Calculated properties

Crystal & Space group & System & experiment & Method & Result \\
\hline
YNbO$_{4}$ & P2/c, monoclinic & under biaxial strain of +2% in the (010) plane & unstrained YNbO4 (C2/c): volume = 12.22 Å³/atom (diffraction) & SevenNet-l3i5 (machine-learned potential) & average volume per atom 12.9 Å³ per atom \\
orthorhombic NiGe & Pnma & - & a = 5.381, b = 3.428, c = 5.811 Å (diffraction, on the paper's own axes) & DFT-r2SCAN & mass density 8.214 g/cm^3; average nearest-neighbor distance ⟨d$_{NN}$⟩ 2.325 Å; cell parameter a 5.336 Å; b-axis length 3.434 Å; unit-cell parameter c 5.796 Å; ⟨d⟩ from the Ni site to its 10 NNs 2.559 Å \\